First-principles data

CuNi2InSb (P3m1) | r2SCAN | B$_{0}$: 127 GPa
SrEu4Mg (P4/mmm) | MACE-MPA-0 (machine-learned potential) | B$_{0}$: 15 GPa
CuRhAl$_{12}$ (R-3) | MACE-MPA-0 (machine-learned potential) | B$_{0}$: 97 GPa
ordered Li$_{3}$As$_{0.5}$Sb$_{0.5}$ (P-6m2) | PET-OMat-S+D3(BJ) (machine-learned potential) | B$_{0}$: 36 GPa
niobium disilicide (P6/mmm) | PET-OMat-S (machine-learned potential) | B$_{0}$: 141 GPa; vs experiment: NbSi2 (P6222): bulk modulus 191.5 GPa (single crystal, resonant ultrasound spectroscopy)
Pd$_{3}$Se$_{2}$ (R32) | PBEsol | B$_{0}$: 108 GPa
Mo$_{3}$Au$_{2}$ (I4/mmm) | PET-MAD-S 1.6 (machine-learned potential) | B$_{0}$: 175 GPa
NbMoC$_{2}$ (P-6m2) | HSE06 | B$_{0}$: 338 GPa
HfZr$_{4}$Ag (P4/mmm) | PET-OMat-S (machine-learned potential) | B$_{0}$: 92 GPa
CoRu$_{2}$ (Cmcm) | PBEsol | B$_{0}$: 320 GPa
Cs$_{2}$PdH$_{6}$ (Fm-3m), constrained to the Rb$_{2}$PdH$_{6}$ lattice | HSE06 | B$_{0}$: 24 GPa
SrAu$_{2}$ZnSn (C2) | PET-OMat-S (machine-learned potential) | B$_{0}$: 56 GPa
Nb3CrAl2C2 (P3m1) | r2SCAN | B$_{0}$: 186 GPa
Ti$_{2}$MnPt$_{2}$CuSn$_{2}$ (P-4m2) | r2SCAN (remark: doubtful) | B$_{0}$: 144 GPa
TaAu3 (Pmmn) | HSE06 | B$_{0}$: 196 GPa
HfFePd$_{6}$ (P4/mmm) | PET-OMat-S (machine-learned potential) (remark: not the ground state) | B$_{0}$: 167 GPa
Hf2Rh6C (Fm-3m) | PET-OMat-S (machine-learned potential) | B$_{0}$: 226 GPa
TiCo$_{5}$ (F-43m) | r2SCAN (remark: doubtful) | B$_{0}$: 178 GPa
AgIn$_{4}$I$_{5}$ (R-3m) | PBEsol | B$_{0}$: 22 GPa
Ni$_{3}$Ge$_{4}$ (R-3m) | SevenNet-l3i5 (machine-learned potential) | B$_{0}$: 129 GPa
Hf4Ru3Zn (P4/mmm), on the lattice of Hf4Fe3Zn | r2SCAN | B$_{0}$: 243 GPa
PuPt$_{2}$ (Fd-3m) | LDA | B$_{0}$: 203 GPa
LaMnSb$_{2}$ (P4/nmm) | PET-OMat-S (machine-learned potential) | B$_{0}$: 47 GPa
Nb2MoCrN4 (P-6m2) | PBEsol | B$_{0}$: 348 GPa